Simulation summary

* MnNiSe2 [P-4m2]: rVV10 (remark: without LO-TO splitting) top zone-centre optical mode 307 cm-1
* Al1 Cu2 [Fm-3m, No. 225]: LDA DOS within ~0.2 eV of EF 0.376 states/eV per atom, ⟨vF⟩ 11.22 10⁵ m/s
* ordered Ag2Te0.5Se0.5 [P4mm, No. 99]: MACE-MPA-0 (machine-learned potential) compression modulus 16 GPa
* titanite-type CaAlSiO4F: PBEsol+D3 volume per atom 10.6 Å3/atom [experimental value: volume 10.76 Å³/atom (diffraction)]
* Nb1 O4 Y1 [Cmcm, No. 63]: MACE-MPA-0 (machine-learned potential) Hill-averaged shear modulus GH 25.32 GPa, modulus of elasticity (Hill average) 64.32 GPa, Hill-averaged Poisson ratio 0.270, longitudinal wave velocity of the polycrystalline aggregate 4.480 km s⁻¹, speed of sound (shear waves, polycrystal) 2.514 km s⁻¹, Debye temperature (elastic) 324.1 K
* Pt1 Rh4 Ti1 [F-43m, No. 216]: r2SCAN+rVV10 computed Eg 0.00 eV
* B1 Co1 [I4_1/amd, No. 141]: r²SCAN volumetric mass density 7.578 g cm⁻³, average nearest-neighbor distance ⟨dNN⟩ 1.920 Å, a 2.930 Å, c-axis length 14.24 Å, shortest Co–X distance (X any atom) 2.039 Å [experimental value: B1 Co1 (Pnma): density 7.32 g/cm³ (theoretical density)]
* C1 Si1 [I2_12_12_1, No. 24], pressurized to 10 GPa: r²SCAN a 4.295 Å, cell parameter along the b axis 4.402 Å, c-axis length 8.854 Å, volumetric mass density 3.182 g cm⁻³, average nearest-neighbor distance ⟨dNN⟩ 1.770 Å, minimum distance from C to its nearest neighbors 1.600 Å [experimental value: C1 Si1 (moissanite, hexagonal, Z = 6, P63mc) at ambient pressure: density 3.218 g/cm³]
* Ag1 La2 Si1 [Fm-3m, No. 225]: MACE-MPA-0 (machine-learned potential) Hill-averaged shear modulus GH 19.63 GPa, modulus of elasticity (Hill average) 52.44 GPa, elastic modulus C11 71.81 GPa, elastic modulus C12 43.90 GPa, elastic modulus C44 24.68 GPa, Hill-averaged Poisson ratio 0.336
* K2Mg2AsP [P21/m], 2 + 2 superlattice: LAK (remark: doubtful: it includes the strain energy of another functional's geometry) formation energy from the elements -0.78 eV/atom
* Br6 Li2 Th1 [P-31m, No. 162]: r2SCAN+D3(BJ) (remark: doubtful) direction-averaged hole mass mh (harmonic mean) 1.341 m_0
* B2 Co1 Fe1 [Imm2, No. 44]: OFR2 volume per atom 8.4 Å3/atom